Calculated properties

tetragonal Mn2IrPd [#123] was studied in r2SCAN meta-GGA, where its maximum local spin moment equals 3.916 μ_B.

tolbachite (CuCl2) was studied in DFT-LDA, where its maximum local spin moment equals 0.459 μ_B. Experiment gives CuCl2 (C2/m) an ordered moment of 0.5 μB (for Cu, at 2 K, by neutron diffraction, on a powder).

Within LDA (VWN)+U, monoclinic CrF2 [#14] (biaxial ε∥ = +2.4%, (100) plane) is found to have a maximum local spin moment of 3.366 μ_B. When unstrained CrF2 (monoclinic distorted rutile, P21/c) is measured, the ordered moment is 3.6 μB (for Cr, neutron powder diffraction).

KFeSe2 [C2/c] was studied in GGA-PBEsol, where its maximum local spin moment equals 2.625 μ_B. Experimentally, it has an ordered moment of 3 μB (powder, for Fe, neutron diffraction).

Within PBE+U, trigonal K2Ni4O7 [#162] is found to have a maximum local spin moment of 1.980 μ_B.

Within r2SCAN meta-GGA, cubic YCr4Ni3O12 [#204] is found to have a maximum local spin moment of 2.700 μ_B.

rhombohedral Li2CoMn3O8 [#166] (+3% [11-20] uniaxial strain) was studied in GGA-PBE, where its maximum local spin moment equals 2.265 μ_B, its ΔE vs. the undeformed cell equals 5.136 meV per atom and its stress along the uniaxial loading direction (positive for tension) equals 5.690 GPa.

β-Co was studied in GGA-PBEsol, where its maximum local spin moment equals 1.612 μ_B, its polycrystalline transverse sound velocity equals 3.473 km s⁻¹ and its Debye temperature from elastic constants equals 529.0 K. Experiment gives it a Debye temperature of 410 K (cubic). Experiment gives Co (P63/mmc) a transverse speed of sound of 3000 m/s, or 3 km/s. Experiment gives Co (cubic close-packed (fcc), nanocrystalline, Fm-3m) an ordered moment of 1.8 μB (film, 21.6 nm, for Co, 300 K, SQUID magnetometry).